{"compound": "Na2Co2SO6", "space_group": "P-1", "method": "PBE+U", "V/N [Å³ per atom]": 11}
{"compound": "CdPTe3", "space_group": "C2/m, #12", "system": "+2.4% isotropic strain within the (001) plane", "method": "PBE+D3(BJ)", "longest Cd–neighbour distance in the first coordination sphere [Å]": 3.055, "strain along the (001) plane normal [%]": -1.297}
{"compound": "InGaNAs", "space_group": "R3m", "system": "-1.2% biaxial strain in the (0001) plane", "method": "DFT-PBEsol", "mean density of states in a window of roughly ±0.2 eV centred on EF [states/eV per atom]": 0.321}
{"compound": "VNbO4", "space_group": "Imm2", "method": "LAK", "maximum spin magnetic moment on a single atom [Bohr magnetons]": 1.723}
{"compound": "lonsdaleite (carbon)", "system": "-2% isotropic strain within the (0001) plane", "lab value": "unstrained C (diamond, Fd-3m): electron mass 0.386 m_e (single crystal, conductivity, time-resolved cyclotron resonance)", "method": "rSCAN", "CBM effective mass [m_0]": 0.36}
{"compound": "open-framework elemental silicon (Si24)", "system": "at p = 8 GPa", "lab value": "Si (Cmcm) at ambient pressure: band gap 1.29 eV (powder, optical absorption edge)", "method": "GW (G₀W₀@PBE)", "calculated VBM–CBM gap [eV]": 0.9}
{"compound": "silicon(IV) oxide", "space_group": "P6322, #182", "system": "+1.2% isotropic strain within the (10-10) plane", "method": "Vashishta (force field)", "E(ε) − E(0) [meV per atom]": 1.076, "direction-averaged in-plane stress σip (positive for tension) [GPa]": 0.938}
{"compound": "zirconium(IV) carbide", "space_group": "P63mc, #186", "system": "fixed SnC cell", "method": "DFT-PBEsol", "calculated VBM–CBM gap [eV]": 0.5}
{"compound": "Mn-Co-Ni compound MnCoNi2", "space_group": "Pmmm, #47", "method": "DFT-PBEsol", "ΔHf [eV/atom]": 0.0}
{"compound": "ordered Sn0.25Ge0.25Si0.5O2", "space_group": "Pm, #6", "method": "DFT-PBEsol", "unit cell dimension a [Å]": 4.362, "cell length b [Å]": 2.870, "c-axis length [Å]": 8.894, "mass per unit volume [g/cm^3]": 5.599, "average nearest-neighbor distance ⟨dNN⟩ [Å]": 1.835, "conventional unit-cell parameter β [°]": 90.09}
{"compound": "lutetium disilicate", "space_group": "Fd-3m, #227", "system": "+1% [110] uniaxial strain", "lab value": "unstrained Lu2Si2O7 (C2/m): optical gap 7.15 eV (10 K, exciton peak in synchrotron VUV luminescence excitation)", "method": "HSE06@PBE", "calculated smallest direct gap [eV]": 7.329}
{"compound": "Ba3HfTi2O9 (barium hafnium titanium oxide)", "space_group": "Cm, #8", "method": "DFT-PBEsol", "distance from barium to the closest atom in its first coordination shell [Å]": 2.810, "longest Ba–neighbour distance in the first coordination sphere [Å]": 2.914}
{"compound": "Co6TiSiGe5", "space_group": "P6mm, #183", "system": "at p = 15 GPa", "method": "DFT-PBEsol", "dilatation ΔV/V [%]": -6.282}
{"compound": "KLaTi2O6", "space_group": "I-42m", "method": "vdW-DF-cx", "remark": "doubtful: it includes the strain energy of another functional's geometry", "ΔHf [eV/atom]": -3.3}
{"compound": "Ti-Co-Cu compound TiCoCu", "space_group": "Imma, #74", "method": "EAM (force field)", "remark": "without LO-TO splitting", "highest Γ-point phonon frequency [1/cm]": 395}
{"compound": "bcc zirconium", "system": "at p = 0.5 GPa", "method": "rSCAN", "mean density of states in a window of roughly ±0.2 eV centred on EF [states/eV per atom]": 1.734, "average electron speed at the Fermi level [10⁵ m/s]": 4.156}
{"compound": "In3Ga2AlAs6 (indium gallium aluminum arsenide)", "space_group": "C222, #21", "method": "DFT-PBEsol", "bulk modulus B0 [GPa]": 62}
{"compound": "ordered Nb0.5Ta0.5SeTe", "space_group": "P-6m2, #187", "method": "rev-vdW-DF2", "mean density of states in a window of roughly ±0.2 eV centred on EF [states/eV per atom]": 1.073}
{"compound": "CoCu", "space_group": "R-3m", "method": "LAK", "mean density of states in a window of roughly ±0.2 eV centred on EF [states/eV per atom]": 0.429, "average electron speed at the Fermi level [10⁵ m/s]": 5.895, "spin polarization near EF [%]": -36.93, "maximum spin magnetic moment on a single atom [Bohr magnetons]": 2.013}
{"compound": "Pb3SeTe2", "space_group": "P-3m1, #164", "method": "PET-OMAD-S (machine-learned potential)", "V/N [Å³ per atom]": 32}
{"compound": "rubidium hexafluorogermanate", "space_group": "P-3m1, #164", "lab value": "a = 5.82, c = 4.79 Å (trigonal)", "method": "DFT-PBE", "unit cell dimension a [Å]": 5.961, "c-axis length [Å]": 4.956, "mass per unit volume [g/cm^3]": 3.893, "average nearest-neighbor distance ⟨dNN⟩ [Å]": 2.103}
{"compound": "FeAlO2Cl2", "system": "freestanding sheet", "method": "DFT (LDA)", "remark": "not the ground state", "mean density of states in a window of roughly ±0.2 eV centred on EF [states/eV per atom]": 0.738, "spin polarization near EF [%]": -38.68, "maximum spin magnetic moment on a single atom [Bohr magnetons]": 2.979}
{"compound": "Ti-Mn-Co compound Ti5Mn2Co21", "space_group": "P-3m1, #164", "method": "DFT-PBE", "V/N [Å³ per atom]": 11}
{"compound": "Janus SnSSe", "system": "(0001) biaxial strain, ε∥ = +2.4%, ε⊥ = 0", "method": "SevenNet-0+D3(BJ) (machine-learned potential)", "E(ε) − E(0) [meV per atom]": 10.41, "direction-averaged in-plane stress σip (positive for tension) [GPa]": 2.815}
{"compound": "w-boron nitride", "system": "+1% [0001] uniaxial strain", "method": "DFT-r2SCAN", "E(ε) − E(0) [meV per atom]": 1.894, "σ (uniaxial, tension positive) [GPa]": 10.18}
{"compound": "FeCoB (iron cobalt boride)", "space_group": "Fmmm, #69", "method": "DFT-PBEsol", "V/N [Å³ per atom]": 9}
{"compound": "ordered As0.5P1.5Ga0.5Al0.5", "space_group": "P3m1, #156", "method": "DFT-PBE", "calculated VBM–CBM gap [eV]": 0.0}
{"compound": "Mn-Fe-Ni compound MnFe2Ni9", "space_group": "P4/mmm, #123", "system": "+1% isotropic strain within the (001) plane", "method": "DFT-PBE", "mean density of states in a window of roughly ±0.4 eV centred on EF [states/eV per atom]": 0.810, "spin polarization near EF [%]": -34.31, "maximum spin magnetic moment on a single atom [Bohr magnetons]": 3.144}
{"compound": "TiSiO4", "space_group": "Cmmm", "system": "+1% biaxial strain in the (001) plane", "method": "MACE-MPA-0+D3(BJ) (machine-learned potential)", "E(ε) − E(0) [meV per atom]": 2.485, "direction-averaged in-plane stress σip (positive for tension) [GPa]": 4.290}
{"compound": "TaNbP2", "space_group": "P-6", "method": "RPBE", "mean density of states in a window of roughly ±0.4 eV centred on EF [states/eV per atom]": 0.426}
{"compound": "VTiGe2 (vanadium titanium germanide)", "space_group": "Cmmm, #65", "system": "fixed HfTiGe2 cell", "method": "vdW-DF-C09", "calculated VBM–CBM gap [eV]": 0.0}
{"compound": "ordered Ge0.5Si0.5O2", "space_group": "Cc, #9", "system": "(001) biaxial strain, ε∥ = +1.6%, ε⊥ = 0", "method": "DFT-PBEsol", "CBM effective mass [m_0]": 0.58}